formula & space group & system & theory & remark & result & lab value \\
\hline
Nb2Mn2Fe2Si5 & Ibam & double counting: fixed, kelvin: 600 & PBEsol+DMFT at 600 K with a fixed double counting & - & magnetic-ion contribution to the states at the poorer edge of the DMFT gap (0 if there is no gap or a wide band sets it) 0.00 % & - \\
CuHgO₂ & C2/m, No. 12 & start: HSE06 & G0W0 from HSE06 & - & HSE06+G0W0 band gap 2.99 eV; G0W0/HSE06 lowest spin-allowed direct bandgap 3.02 eV; exchange splitting of the conduction band minimum from G0W0 on top of HSE06 0.00 eV; VBM exchange splitting ΔE_ex (G₀W₀/HSE06) 0.00 eV & - \\
InCrO3 & Pnma & - & DFT (r2SCAN) & - & largest atomic magnetic moment 2.38 μB; saturation magnetisation μ_0M_s 0.00 T; energy gain of the FM state over the most stable alternative spin configuration -23 meV per magnetic atom & ordered moment 2.5 μB (for Cr, 1.5 K, neutron powder diffraction) \\
MnCoAl & P4mm, No. 99 & - & DFT (r2SCAN) & the magnetic order is undecided & largest atomic magnetic moment 3.36 μB; saturation magnetisation μ_0M_s 0.00 T; magnitude of the spin polarisation of the Fermi-level density of states 0.00 %; energy gain of the FM state over the most stable alternative spin configuration -108 meV per magnetic atom & - \\